Simulation summary

r2SCAN+rVV10 run on Co (Im-3m, No. 229) finished: calculated band gap = 0.00 eV [experiment: Co (P63/mmc): band gap 0 eV (a metal, no gap)]
HSE06@PBE run on SnHfSi2O8 (I-4m2, No. 119) finished: calculated band gap = 4.77 eV